First-principles data

compound, space group, system, theory, remark, atomic volume [Å³/atom], experiment
indium aluminum antimonide In3AlSb4, "R3m, No. 160", -, HSE, -, 33.6, -
titanium aluminum antimonide Ti6AlSb2, "P-62m, No. 189", -, GGA-PBEsol, -, 17.8, -
manganese telluride MnTe, "Cmc21, No. 36", uniaxial strain ∥ [100]: +0.8%, r²SCAN, -, 31.6, unstrained MnTe (P63/mmc): volume 25.25 Å³/atom (diffraction)
ScAgCuMg, F-43m, -, r2SCAN+rVV10, -, 17.3, -
LaTiPt2Ge2, P-3m1, -, MS-B86bl, -, 19.0, -
Zr3Rh6Fe2Co, C2/m, -, r²SCAN, not the ground state; doubtful, 15.2, -
Br3H4NSn, "R3, No. 146", -, GGA-PBEsol, -, 21.2, -
strontium calcium cadmium selenide SrCa4CdSe6, "C2/m, No. 12", -, GGA-PBEsol, -, 25.6, -
V3Ru intermetallic, "Immm, No. 71", -, r²SCAN, -, 13.2, -
LaAuN, P4/nmm, -, AM05, -, 17.7, -
Al2B5N6P, "R3m, No. 160", -, r2SCAN+SOC, -, 8.0, -
magnesium titanium oxide Mg2TiO4, "P-3m1, No. 164", -, MACE-MPA-0 (machine-learned potential), -, 11.7, -